First-principles data

* Hf2ZrTiO8 in Pmm2, No. 25: DFT-PBEsol volume 10.6 Å^3/atom
* 4H-SiC in P63mc, started as P63mc: SevenNet-l3i5+D3(BJ) (machine-learned potential) volume 10.3 Å^3/atom; vs experiment: SiC (R3m): volume = 10.33 Å³/atom (diffraction)
* Au3Ag3Sn2 in Pm: DFT-PBEsol volume 18.6 Å^3/atom
* Fe4Ta2O9 in P-3c1, No. 165, -0.75% biaxial strain in the (0001) plane: MACE-MPA-0 (machine-learned potential) volume 11.7 Å^3/atom
* PtTe in P63/mmc, No. 194: DFT-PBEsol volume 21.4 Å^3/atom; vs experiment: volume = 19.93 Å³/atom (diffraction)
* MgZn4S3Se2 in R3m, No. 160, -0.8% biaxial strain in the (0001) plane: DFT-PBEsol volume 20.9 Å^3/atom
* Ga4TeSe2S in P3m1, No. 156: PBE+D3(BJ) volume 25.1 Å^3/atom
* LaRu4P12 in Im-3, No. 204: DFT-PBE volume 15.7 Å^3/atom
* Sr2VSnS6 in P-3m1, No. 164, at 4.5 GPa: DFT-PBEsol volume 20.2 Å^3/atom
* CoSe in P63/mmc, No. 194, +1% uniaxial strain along [0001]: DFT-PBEsol volume 14.0 Å^3/atom; vs experiment: unstrained CoSe (P63/mmc): volume = 15.12 Å³/atom (diffraction)
* GaAl5P3As3 in P3m1, No. 156: PET-OMat-S (machine-learned potential) volume 22.2 Å^3/atom
* PbB2GeO6 in R-3, No. 148, -1.5% biaxial strain in the (0001) plane: DFT-PBE volume 11.3 Å^3/atom